| crystal | space group | system | method | result | experimental value |
|---|---|---|---|---|---|
| HgCd2S3 | Cmc21 | temperature: 300 | r²SCAN+rVV10 | κL,c(300 K) from DFT (r2SCAN) + phonon BTE 1.44 W/m-K | - |
| InMg2AgS4 | Pmn21 | temperature: 300 | r²SCAN | κL,c(300 K) from DFT (r2SCAN) + phonon BTE 2.44 W/m-K | - |
| SiTeS | Ima2 | temperature: 300 | r²SCAN+rVV10 | κL,c(300 K) from DFT (r2SCAN) + phonon BTE 0.50 W/m-K | - |
| magnesium hafnate | R-3 | temperature: 300 | r²SCAN | κL,c(300 K) from DFT (r2SCAN) + phonon BTE 9.53 W/m-K | - |
| Al2Si2O7 | C2/c | temperature: 300, grain: 1 | r²SCAN+rVV10 | κL,c(300 K) from DFT (r2SCAN) + phonon BTE 22.93 W/m-K | - |
| Cu4HfSe4 | P-43m | temperature: 300 | r²SCAN | κL,c(300 K) from DFT (r2SCAN) + phonon BTE 2.40 W/m-K | - |
| HfRb4O4 | P-1 | temperature: 300 | r²SCAN | κL,c(300 K) from DFT (r2SCAN) + phonon BTE 0.85 W/m-K | - |
| stannite SnBeCu2S4 | - | - | r²SCAN | κL,c(300 K) from DFT (r2SCAN) + phonon BTE 6.88 W/m-K | - |
| α-cristobalite germanium oxide | - | temperature: 300, grain: 1 | r²SCAN | κL,c(300 K) from DFT (r2SCAN) + phonon BTE 8.87 W/m-K | GeO2 (P42/mnm): thermal conductivity 52.9 W/(m K) (film, 1100 nm, along c, 300 K, time-domain thermoreflectance) |
| CuMg2InS4 | Pmn21 | temperature: 300 | r²SCAN | κL,c(300 K) from DFT (r2SCAN) + phonon BTE 6.39 W/m-K; r2SCAN isotope effect P = (κ_pure − κ_nat)/κ_nat on the lattice thermal conductivity at 300 K 0.76 % | - |
| AlGeTe3 | R-3 | temperature: 300 | r²SCAN+rVV10 | κL,c(300 K) from DFT (r2SCAN) + phonon BTE 1.13 W/m-K | - |
| indium monosulfide | P63/mmc | temperature: 300, grain: 20 | r²SCAN+rVV10 | κL,c(300 K) from DFT (r2SCAN) + phonon BTE 2.14 W/m-K | - |
| ordered inverse spinel zinc orthostannate | P4122 | temperature: 300 | r²SCAN | κL,c(300 K) from DFT (r2SCAN) + phonon BTE 9.61 W/m-K | - |
| ordered In0.75Ga0.25P | I-42m | temperature: 300 | r²SCAN | κL,c(300 K) from DFT (r2SCAN) + phonon BTE 40.55 W/m-K | - |
| ordered Mg0.75Zn0.25Te | I-42m | temperature: 300 | r²SCAN+rVV10 | κL,c(300 K) from DFT (r2SCAN) + phonon BTE 10.84 W/m-K | - |
| Nb2CaO4 | Pbcm | temperature: 300 | r²SCAN | κL,c(300 K) from DFT (r2SCAN) + phonon BTE 4.94 W/m-K | - |